Computed values

1. NbVO5 [Pna2_1]: hybrid DFT (HSE06) total magnetic moment per atom 0.00 Bohr magnetons per atom
2. ordered Sr0.5Ca0.5Tl2In [I4/mmm]: DFT (r2SCAN) volume 28.4 Å^3/atom
3. CsInTeCl6 [F-43m]: rev-vdW-DF2 E_form -1.19 eV/atom
4. LiAlP2Se6 [P312]: rev-vdW-DF2 density 4.08 g/cm³, energy above the convex hull of competing phases -38 meV/atom
5. Mg2ZnIn [P4/mmm]: DFT-PBEsol total magnetic moment per atom 0.00 Bohr magnetons per atom
6. SrPtP [I4_1md]: DFT (r2SCAN) density 8.11 g/cm³, energy of cohesion 4.85 eV/atom, N(EF) 0.375 per eV per atom
7. AgC4N3 (silver tricyanomethanide) [Ima2]: DFT (r2SCAN) ε_elec from r2SCAN 3.15
8. Rb2LuInF6 [R3]: r²SCAN+rVV10 total magnetic moment per atom 0.00 Bohr magnetons per atom
9. SrRh2O4 [Pmmn]: G0W0@r²SCAN smallest direct quasiparticle gap from G0W0 on top of r2SCAN 2.87 eV, energy of the minimum direct gap above Eg in r²SCAN-based G₀W₀ 0.08 eV
10. barite-type barium fluoroberyllate: DFT (r2SCAN) volume 13.7 Å^3/atom [experimental value: volume 13.59 Å³/atom (diffraction)]
11. Mg3NiPt2Sn3 [P3m1]: DFT (r2SCAN) volume 20.1 Å^3/atom
12. TlAs4O6(N3) [P6/mmm]: r²SCAN+rVV10 static k value 12.2
13. CdI2 (cadmium(II) iodide) [Pnma]: r²SCAN+rVV10 E_form -0.68 eV/atom [experimental value: CdI2 (phase not stated): formation enthalpy -48.83 kcal/mol (from solid iodine)]
14. RbCON [R-3c]: DFT (r2SCAN) total magnetic moment per atom 0.00 Bohr magnetons per atom
15. NaLuSe2 [R-3m]: derived from HSE06 and from r²SCAN's bands fitted to HSE06's (with spin-orbit coupling) calculated electronic band gap Eg with SOC included 2.54 eV
16. Au2SnBr6 [Fddd]: r²SCAN+rVV10 volume 31.5 Å^3/atom
17. Mg2Ru(CN)6 [P-31m]: r²SCAN+rVV10 (remark: without LO-TO splitting) highest optical phonon frequency at Γ 2188 cm-1
18. Sr5Ca4C9S3 [P2_1]: DFT (r2SCAN) total magnetic moment per atom 0.00 Bohr magnetons per atom
19. SrGe2Br6 [P2_12_12_1]: r²SCAN+rVV10 total magnetic moment per atom 0.00 Bohr magnetons per atom
20. CsWO3(IO3) [Pna2_1]: DFT (r2SCAN) density 5.81 g/cm³, energy above the convex hull of competing phases 4 meV/atom, energy of cohesion 4.59 eV/atom
21. Tl4ZrS4 [P2_1/c]: hybrid DFT (HSE06) calculated electronic band gap 2.79 eV
22. Bi2SnTe2 [P-3m1]: r²SCAN+rVV10 density 7.80 g/cm³, energy above the convex hull of competing phases 3 meV/atom, energy of cohesion 2.92 eV/atom, N(EF) 0.02 per eV per atom
23. Nb2Zn [I4/mmm], spin polarisation off: DFT (r2SCAN) volume 16.7 Å^3/atom
24. Be2GeO4 [R-3]: DFT (r2SCAN) E_form -2.49 eV/atom